First-principles data

1. AgIn₅Po₈ in P4̄, tetragonal: r2SCAN+rVV10 net magnetic moment 0.00 μB per atom
2. Au₂Lu₅Te₂ in Cmce, orthorhombic: r2SCAN+rVV10 volume 25.1 Å³ per atom [measured: volume 25.13 Å³/atom (293 K, diffraction)]